crystal	space group	case	method	V/N [A^3/atom]	lab value
Ti4CrC5	R-3m	-	revTPSS	9.7	-
LiHf4N5	I4/m	-	r2SCAN	11.2	-
Sn2Sb2Te4S	P-3m1	-	r2SCAN+rVV10	30.6	-
Ca35WN12Te18	P1	-	r2SCAN+rVV10	24.6	-
Pd5Ge	C2/m	-	r2SCAN	15.0	-
ordered CdSe0.5S0.5	P3m1	-	HSE06+D3	26.1	-
Bi7NbSb24S48	Cm	-	r2SCAN+rVV10	24.7	-
LiVSi2O6 pyroxene	-	-	r2SCAN+U	10.4	volume 10.33 Å³/atom (diffraction)
CuCd2GaTe4	I-4	-	r2SCANh	30.9	-
cubic TaC	-	without spin polarization	r2SCAN	11.1	TaC (Fm-3m): volume 11.04 Å³/atom (diffraction)
SrMg5	P6/mmm	no spin	r2SCAN+rVV10	27.7	-
ordered Ag2Te0.5S2.5	Cm	-	r2SCAN+rVV10	23.8	-